[PBEsol+DMFT] tetragonal FeGe₂ (iron digermanide) (No. 140), +1.6% (110) biaxial strain: largest local d moment surviving at long times in the paramagnet = 0.968 μB, maximum instantaneous local moment of a d shell = 1.927 μB, quasiparticle mass enhancement = 2.640
[HSE] hexagonal ScPtSn (No. 186): calculated band gap = 0.00 eV
[SCAN+rVV10] tetragonal Pd₄Se (No. 114), (001) plane strained biaxially by -3%, remaining dimensions unchanged: density of states within about 0.2 eV of the Fermi energy = 0.396 states/eV per atom, strain energy = 34.23 meV per atom, average in-plane stress (σxx + σyy)/2 (tensile > 0) = -12.98 GPa
[SevenNet-0 (machine-learned potential)] trigonal Sr₂CdO₃ (No. 164): heat of formation = -2.18 eV/atom
[mBJ] Ca4Zn4S5Se3 (P3m1): calculated lowest direct bandgap = 2.735 eV
[PET-OMAD-S (machine-learned potential)] KTaO3 (Pm-3m), started as P4mm: cell volume per atom = 12.7 Å^3/atom [observed: volume = 12.69 Å³/atom (298 K, diffraction)]
[r²SCAN+rVV10] HgCN2 (P21/c), +3% biaxial strain in the (010) plane: calculated lowest direct bandgap = 2.527 eV
[HSE] Pt2NiGa (P4/mmm), +2.25% shear strain between [001] and [100] (remark: doubtful: the cells may be in different spin or electronic states, so their differences needn't come from the stated change): net magnetic moment μ = 0.26 Bohr magnetons per atom
[GGA-PBEsol] tetragonal CuPtB₂ (No. 119), under 4.5 GPa (remark: without LO-TO splitting): highest phonon wavenumber at q = 0 (without LO–TO splitting) = 998 1/cm
[PET-OMAD-S (machine-learned potential)] orthorhombic ordered In₀.₂₅Ga₀.₅Al₀.₂₅As (No. 25), -0.8% (001) biaxial strain: lowest zone-centre optic mode frequency (negative when imaginary) = 48.67 1/cm
[r²SCAN] orthorhombic ordered Hg₀.₅Cd₀.₅Se₀.₂₅Te₀.₇₅ (No. 42): calculated lowest direct bandgap = 0.218 eV
[DFT-LDA] BaSrO4 (Cmmm), +1% biaxial strain in the (100) plane, other dimensions held: strain energy = 1.984 meV per atom, average in-plane stress (σxx + σyy)/2 (tensile > 0) = 2.142 GPa
[mBEEF] Pd3In (Pm-3m), +1.6% uniaxial strain along [110], other dimensions held: calculated band gap = 0.00 eV
[rVV10] TeSe3O8 (Ama2): lowest zone-centre optic mode frequency (negative when imaginary) = -29.72 1/cm
[PET-OMAD-S (machine-learned potential)] tetragonal Na₃BiS₄ (No. 121), in the Ag₃BiS₄ lattice (remark: without LO-TO splitting): highest phonon wavenumber at q = 0 (without LO–TO splitting) = 373 1/cm
[DFT-LDA] tetragonal NiAu₂Zn₃ (No. 123) (remark: doubtful: it includes the strain energy of another functional's geometry): heat of formation = -0.23 eV/atom